Formula & Symmetry & Case & Theory & Remark & Result & measured \\
\hline
Sr$_2$CdAgIn$_2$ & Cm, no. 8 & - & SevenNet-0 (machine-learned potential) & - & largest normal-mode wavenumber at the simulation cell's Brillouin-zone center 109.0 1/cm; enthalpy of mixing ΔH$_{mix}$ from the Imm2 end members SrAgIn and SrCdIn -6.567 meV atom⁻¹ & - \\
Ni$_2$CuAl$_3$ & P2/m, no. 10 & - & PBEsol & - & calculated band-gap energy 0.00 eV & - \\
PbSnSe$_2$ & P4/mmm, no. 123 & - & sX-LDA & - & average volume per atom 27.3 Å³/atom & - \\
FeIrSi$_2$ & P4/mmm, no. 123 & - & r2SCAN+SOC & - & electronic density of states near the Fermi level (within about 0.2 eV) 0.409 states/eV per atom & - \\
SrAuZn$_2$Ge & I4mm, no. 107 & - & HSE06 & doubtful: it includes the strain energy of another functional's geometry & E$_{form}$ -0.48 eV atom⁻¹ & - \\
Sr$_2$In$_3$Sn & Cm, no. 8 & - & PBEsol & - & room-temperature resistivity 61.5 micro-ohm cm & - \\
Ge$_5$Sn$_3$C$_6$ & Cm, no. 8 & - & r²SCAN & - & lowest optical phonon frequency at Γ (imaginary shown as negative) 40.01 1/cm & - \\
zinc-blende ZnS & F-43m & +1% uniaxial strain along [001] & vdW-DF3-opt1 & - & E$_{strain}$ 0.227 meV atom⁻¹; axial stress under uniaxial loading (tensile positive) 0.574 GPa & - \\
alpha-quartz GeO$_2$ & P3$_1$21, no. 152 & biaxial ε$_∥$ = -1.5%, (0001) plane & PET-OMAD-S (machine-learned potential) & without LO-TO splitting & highest optical phonon frequency at Γ 895 1/cm & unstrained GeO2 (P3121): highest zone-centre phonon = 960 cm⁻¹ (Raman) \\
ZnCd$_4$In$_2$S$_8$ & I$\bar{4}$m2, no. 119 & - & PBEsol+D3 & - & calculated band-gap energy 1.20 eV & - \\
Sc$_2$Co$_2$RuIr & C2/m, no. 12 & - & r²SCAN & - & calculated density 9.140 g/cm³; mean nearest-neighbor separation 2.590 Å; lattice parameter along the a axis 8.721 Å; lattice parameter b 4.847 Å; unit-cell edge length c 5.418 Å; conventional-cell β 127.4 ° & - \\
Ga$_4$AlInN$_4$SbP & Cm, no. 8 & - & HSE06 & doubtful: the cell and its end members may not have kept one structure & enthalpy of mixing ΔH$_{mix}$ from the Cm end members Ga$_4$Al$_2$N$_4$SbP and Ga$_4$In$_2$N$_4$SbP 58.88 meV atom⁻¹ & - \\
Cs$_2$Te$_5$ & C2/m, no. 12 & - & WC & - & CBM effective mass 0.27 mₑ & - \\
Ge$_2$AlTaO$_6$ & Pmm2, no. 25 & - & PBEsol & - & calculated density 6.374 g/cm³; mean nearest-neighbor separation 1.890 Å; lattice parameter along the a axis 3.787 Å; lattice parameter b 7.638 Å; unit-cell edge length c 4.046 Å; ⟨d$_{NN}$⟩ (Ge site, 12-fold coordination) 2.709 Å & - \\
Ba$_2$SnO$_4$ & Pbam, no. 55 & fixed Ba$_2$PtO$_4$ cell & PBEsol & without LO-TO splitting & highest optical phonon frequency at Γ 588 1/cm & - \\
Zr$_2$Tl & I4/mmm, no. 139 & - & PBEsol & - & elastic stiffness c44 62.27 GPa & - \\
LaOsH$_6$ & R$\bar{3}$m, no. 166 & - & LDA & doubtful & E$_{form}$ -0.37 eV atom⁻¹ & - \\
RbTcF6 & Fm-3m & - & SevenNet-0 (machine-learned potential) & - & E$_{form}$ -2.33 eV atom⁻¹ & - \\
ZnTlAlSe$_2$STe & P1, no. 1 & - & r²SCAN & - & average volume per atom 27.1 Å³/atom & - \\
Pb$_3$Si$_5$Ge$_8$ & R3m, no. 160 & - & PET-OMAD-S (machine-learned potential) & - & elastic stiffness c44 18.35 GPa; polycrystalline Poisson's ratio ν (Hill average) 0.320; longitudinal sound velocity v$_l$ (polycrystalline) 3.946 km/s; isotropic aggregate V$_S$ 2.030 km/s; Debye temperature from elastic constants 232.3 K & - \\
Sc3In & P63/mmc & on the lattice of Ti3In & HSE12s & - & electronic density of states near the Fermi level (within about 0.2 eV) 1.319 states/eV per atom & - \\
ScPO$_4$ & P2/c, no. 13 & - & PBEsol & - & isotropic aggregate V$_S$ 4.480 km/s; Debye temperature from elastic constants 711.0 K & - \\
TiPdGe & Pnma & - & r²SCAN & - & average volume per atom 15.5 Å³/atom & TiPdGe (P-62m): volume = 15.52 Å³/atom (293 K, diffraction) \\
Mg$_3$CdSe$_4$ & P$\bar{4}$m2, no. 115 & - & r²SCAN & - & lowest optical phonon frequency at Γ (imaginary shown as negative) 47.53 1/cm & - \\